DFT results

ordered Si$_{0.5}$Ge$_{0.5}$ (space group R$\bar{3}$m), +2% uniaxial strain parallel to [11$\bar{2}$0]
functional: DFT-PBEsol
V/N: 22 Å3/atom

cubic germanium monotelluride
functional: DFT (LDA)
V/N: 26 Å3/atom
observed: volume = 26.81 Å³/atom (diffraction)

WCr$_{3}$N$_{4}$ (space group P$\bar{6}$m2)
functional: MACE-MPA-0 (machine-learned potential)
lowest q = 0 optical phonon frequency ν$_{opt}$ (minus sign if imaginary): 102.2 cm⁻¹

Sr$_{2}$ScTaO$_{6}$ (space group P4/mmm)
functional: WC
conduction-band effective mass: 0.42 m_0

YAH (yttrium monoaluminate)
functional: DFT-PBEsol
remark: without LO-TO splitting
maximum zone-center phonon frequency (no LO-TO splitting): 849 cm⁻¹

manganese(II) telluride (MnTe) (space group P6$_{3}$/mmc), biaxially strained by +2.4% in the (0001) plane
functional: DFT-PBE
remark: doubtful: it relaxed to a cell whose proportions differ from the given one's by over 8%
total energy per atom referenced to zero strain: 5.536 meV atom⁻¹
mean in-plane stress σ$_{∥}$ (positive = tensile): 1.690 GPa

Ge$_{2}$Bi$_{2}$STe$_{4}$ (space group Cm)
functional: DFT-PBE
remark: doubtful: the gap is so narrow that the bands may be inverted
conduction-band effective mass: 0.12 m_0

GeSi$_{2}$N$_{4}$ (space group Pm), biaxially strained by -1.2% in the (100) plane
functional: PET-OMAD-S (machine-learned potential)
V/N: 11 Å3/atom

SnVS$_{4}$ (space group P$\bar{6}$m2)
functional: PBE+D3(BJ)
formation energy: -0.5 eV/atom

Tb$_{2}$BiO$_{2}$ (space group I4/mmm), biaxially strained by -3% in the (100) plane
functional: WC
magnetization M: 2.4 μ_B/atom

B4P3N (space group P-43m)
functional: DFT-PBEsol
V/N: 10 Å3/atom

SnGeS2Se2 (space group P3m1)
functional: rVV10
second-order elastic constant C$_{44}$: 8.40 GPa
Poisson's ratio from the Hill-averaged bulk and shear moduli: 0.307

PbFCl-type SrFBr, -2% uniaxial strain parallel to [110]
functional: DFT-PBE
remark: doubtful
hole effective mass m$_{h}$* harmonically averaged over directions: 1.508 m_0

copper(II) oxide (CuO) (space group P4/nmm)
functional: rev-vdW-DF2
D(E) averaged from about 0.4 eV below to about 0.4 eV above E$_{F}$: 0.483 states/eV per atom
Γ-point frequency of the computational cell's topmost phonon branch: 582.3 cm⁻¹

ordered Sn$_{0.25}$Ge$_{0.5}$Si$_{0.25}$O$_{2}$ (space group C2/m), biaxially strained by +3% in the (001) plane
functional: PBE0@PBE
calculated direct band gap: 4.330 eV

AlB4N3As2 (space group Cm)
functional: DFT (r2SCAN)
calculated E$_{g}$: 0.9 eV

AlVSe$_{4}$, 2D sheet
functional: DFT-PBEsol
formation energy: -0.6 eV/atom

CaAl$_{2}$ (space group I4/mmm)
functional: DFT-PBEsol
incompressibility: 43 GPa
observed: CaAl2 (Fd-3m): bulk modulus = 47 GPa

BaCoFeAs2 (space group I-4m2), +2% biaxial strain in the (001) plane, other dimensions held
functional: DFT-PBEsol
calculated E$_{g}$: 0.0 eV

Ca$_{2}$BeF$_{6}$ (space group Immm)
functional: PBE+D3(BJ)
hole effective mass m$_{h}$* harmonically averaged over directions: 3.175 m_0

PtPdNiSi$_{6}$ (space group Imm2)
functional: PET-OMat-S (machine-learned potential)
formation energy: -0.3 eV/atom

ordered In$_{0.5}$Al$_{0.5}$P$_{0.5}$As$_{0.5}$ (space group Pmm2), P = 2 GPa
functional: DFT-PBE
remark: doubtful
⟨ε$_{∞}$⟩: 10.40

Mg2Cd2SeTe3 (space group Fmm2), +1.6% biaxial strain in the (001) plane
functional: HSE06@PBE
calculated E$_{g}$: 2.1 eV

Mo3 Re1 S8 (space group Pmm2)
functional: rev-vdW-DF2
formation energy: -0.9 eV/atom

In$_{2}$Ga$_{5}$N$_{7}$ (space group I$\bar{4}$m2), biaxially strained by +1.6% in the (001) plane
functional: DFT-PBEsol
lattice parameter a: 3.319 Å
length of lattice vector c: 32.05 Å
ρ$_{calc}$: 6.360 g/cm^3
mean nearest-neighbor separation: 1.994 Å
shortest center-to-vertex distance in the Ga coordination polyhedron: 1.967 Å
distance from Ga to its farthest first-shell neighbor: 1.974 Å

hafnium dioxide (HfO$_{2}$) (space group Pca2$_{1}$), +2% uniaxial strain parallel to [100]
functional: DFT-PBEsol
V/N: 11 Å3/atom
observed: unstrained HfO2 (P21/c): volume = 11.53 Å³/atom (diffraction)

Y$_{2}$CrMnO$_{6}$ (space group P$\bar{6}$m2)
functional: DFT (LDA)
remark: doubtful: it includes the strain energy of another functional's geometry
formation energy: -3.1 eV/atom

ordered Sc$_{0.8}$Ga$_{0.2}$N (space group C2/m)
functional: PET-OMat-S (machine-learned potential)
V/N: 11 Å3/atom

BaSrZr2O6 (space group Amm2)
functional: PBE+U
V/N: 15 Å3/atom

ordered In$_{0.5}$Ga$_{0.5}$P (space group P$\bar{4}$m2), using the InAlP$_{2}$ cell parameters
functional: DFT (r2SCAN)
hole effective mass m$_{h}$* harmonically averaged over directions: 0.210 m_0

AgCu$_{4}$As$_{3}$S$_{4}$ (space group Pm), biaxially strained by -1.5% in the (001) plane
functional: PET-MAD-S 1.6 (machine-learned potential)
total energy per atom referenced to zero strain: 2.565 meV atom⁻¹
mean in-plane stress σ$_{∥}$ (positive = tensile): -1.401 GPa

ordered Ga$_{0.5}$Al$_{0.5}$BN$_{2}$ (space group Amm2), uniaxial [100] strain of +2%, laterally clamped
functional: DFT (r2SCAN)
remark: doubtful
conduction-band effective mass: 0.58 m_0